Computed values

DFT-r2SCAN run on FeCoSi2 (P21/m), (10-1) surface finished: work function Φ = 5.0 eV
r2SCAN+rVV10 run on TiP2O7 (titanium diphosphate) (P4bm) finished: E_f = -2.6 eV atom⁻¹
r2SCAN+U run on MgWO4 (C2/m) finished: average volume per atom = 13 Å^3/atom [lab value: MgWO4 (P2/c): volume 10.98 Å³/atom (diffraction)]
r2SCAN+U run on CaNi2V2O18P4 (Pmc2_1) finished: density = 3.32 g/cm^3, energy relative to competing phases = 46 meV/atom
DFT-r2SCAN run on Fe3O5 (Ima2) finished: E_f = -1.5 eV atom⁻¹
r2SCAN+D4, with independent particles run on Ta3Si2N6 (R-3m) finished: imaginary part of the film's refractive index at 248 nm = 1.10, n_film(248 nm) = 2.43
DFT-r2SCAN run on Ta3Ti (Fm-3m) finished: highest magnetic moment on any atom = 0.74 Bohr magnetons, saturation magnetic polarisation Js = 0.19 T, abs((N_↑ − N_↓)/(N_↑ + N_↓)) at EF = 3 %, energy advantage of parallel spin alignment over the best alternative arrangement = 30 meV per magnetic atom
DFT-r2SCAN run on (10-11) Al3Ga2 surface (R-3m) finished: work function Φ = 4.1 eV
DFT-PBEsol run on Zn4CuY (P-6m2) finished: net magnetic moment μ = 0.0 Bohr magnetons per atom
r2SCAN with the gap of G0W0@r2SCAN, with independent particles run on Sc3Pt2AuSnSb2 (P3m1), gap: G0W0, wavelength: 365, period: 100, width: 30, height: 150 finished: n_film(365 nm) = 2.99, imaginary part of the film's refractive index at 365 nm = 2.41
Boltzmann equation in r2SCAN+U, with Mg's mass set to 65.4 run on Ca5Mg4V6O24 (I4122), temperature: 300, mass of: Mg, mass: 65.4 finished: off-diagonal fraction of the phonon thermal conductivity at 300 K in an r2SCAN+U BTE calculation with the mass of one atomic species changed = 27.55 %, 4ph share of the total scattering rate of heat-carrying phonons at 300 K (r2SCAN+U phonon BTE, mass substitution on one element) = 4.2 %, phonon mean free path at 50% cumulative lattice thermal conductivity at 300 K (BTE, r2SCAN+U, one element's mass changed) = 31.0 nm, a-axis lattice thermal conductivity at 300 K (BTE, r2SCAN+U, atomic mass of one element modified) = 3.03 W/m·K, r2SCAN+U phonon thermal conductivity in the b direction at 300 K from the Boltzmann transport equation with one element's atomic mass changed = 3.03 W/m·K, c-axis lattice thermal conductivity at 300 K from the Boltzmann transport equation in r2SCAN+U with the atomic mass of one element modified = 2.55 W/m·K
DFT-r2SCAN run on GaIn3Sr2As4 (P3m1) finished: modulus of elasticity in shear = 34 GPa, E-modulus = 84 GPa
ensemble Monte Carlo (on r2SCAN's valleys corrected by HSE06) run on SrIn2O4 (strontium indium oxide) (Fd-3m), bands: hse06, direction: fastest, kelvin: 300, field: 300, length: 50 finished: drift velocity of electrons in an electric field of 300 kV/cm = 2.07 10⁷ cm/s, mean electron energy ⟨E⟩ (F = 300 kV/cm) = 0.343 eV, average electron transit velocity for the first 50 nm traveled in a 300 kV/cm field = 1.87 10⁷ cm/s, electron mobility parallel to the electric field (Monte Carlo) = 220 cm2/V·s
DFT-r2SCAN run on K3V5O14 (potassium pentavanadate) (P31m) finished: average volume per atom = 15 Å^3/atom [lab value: volume 14.72 Å³/atom (100 K, diffraction)]
DFT-HSE06 run on Ti2HfO6 (P2_1/c) finished: net magnetic moment μ = 0.0 Bohr magnetons per atom
DFT-r2SCAN run on tetragonal chromium monoboride (I4_1/amd) finished: density = 6.33 g/cm^3, energy relative to competing phases = -60 meV/atom, cohesion energy = 5.26 eV atom⁻¹, Fermi-level density of states = 0.47 per eV per atom [lab value: density 6200 kg/m³, or 6.2 g/cm³ (tetragonal)]
Slack's formula on r2SCAN's elastic constants run on CuLaO2 (P6_3/mmc) finished: lattice thermal conductivity estimated with the Slack equation at 300 K = 1.3 W/m·K
DFT-r2SCAN run on (051) Al2GaZn4Au3Li10As10 surface (C2) finished: specific surface energy = 0.6 J m⁻²
r2SCAN+rVV10 run on HgGa2Te2 (P-3m1) finished: modulus of elasticity in shear = 8 GPa, E-modulus = 21 GPa
DFT-r2SCAN run on LaAlTeO6 (P312), temperature: 300 finished: c-axis lattice thermal conductivity at 300 K from the Boltzmann transport equation with r2SCAN = 7.25 W/m·K
HSE06+D3 run on AlSiS3 (Cmc21) finished: calculated band-gap energy = 3.4 eV
r2SCAN, of the electrons alone, at long wavelengths run on Hf3SiO8 (I-42m) finished: linear birefringence = 0.061, refr. index = 2.086
DD-r2SCANH with spin-orbit coupling run on cristobalite-type boron arsenate (I-4) finished: excess of the smallest direct bandgap over the fundamental bandgap at the DD-r2SCANH level = 0.41 eV
Boltzmann equation in the hybrid HSE06 run on K2BaCu2O3 (Amm2), temperature: 300 finished: HSE06-BTE ⟨κl⟩ at 300 K = 1.47 W/m·K, lattice thermal conductivity along the least conductive direction at 300 K (BTE, HSE06) = 1.22 W/m·K, ratio of largest to smallest principal lattice thermal conductivity at 300 K from the phonon Boltzmann equation at the HSE06 level = 1.43, average frequency-normalised phonon broadening at 300 K at the HSE06 level = 3.6 %, proportion of κ_lat carried by interband phonon tunnelling at 300 K in HSE06 = 20 %
DFT-r2SCAN run on BeB2N2 (P3m1) finished: net magnetic moment μ = 0.0 Bohr magnetons per atom
DFT-r2SCAN run on Bi2TeS2 (Pnma) finished: average volume per atom = 32 Å^3/atom
DFT-r2SCAN run on HfCeSbO6 (P312) finished: Debye sound velocity = 3.22 km s⁻¹, fastest elastic wave speed in any crystal direction = 6.33 km s⁻¹, min. single-crystal sound speed (all directions) = 2.55 km s⁻¹, Zac (polycrystalline) = 39.2 MRayl, κ_min (Cahill, 300 K) = 0.96 W/m·K
DFT-r2SCAN run on TiAlScO5 (Pnma) finished: static dielectric constant ε0 = 15
r2SCAN+rVV10 run on Pb4SbP3 (P-3) finished: average volume per atom = 31 Å^3/atom
DFT-r2SCAN run on TaSi2N4 (P6_3/mmc) finished: average volume per atom = 11 Å^3/atom
DFT-r2SCAN run on Sr2Ir (Fm-3m) finished: bulk modulus K = 41 GPa
DFT-r2SCAN run on BaPbMnReO6 (Imm2) finished: highest magnetic moment on any atom = 3.97 Bohr magnetons, saturation magnetic polarisation Js = 0.00 T, energy advantage of parallel spin alignment over the best alternative arrangement = -16 meV per magnetic atom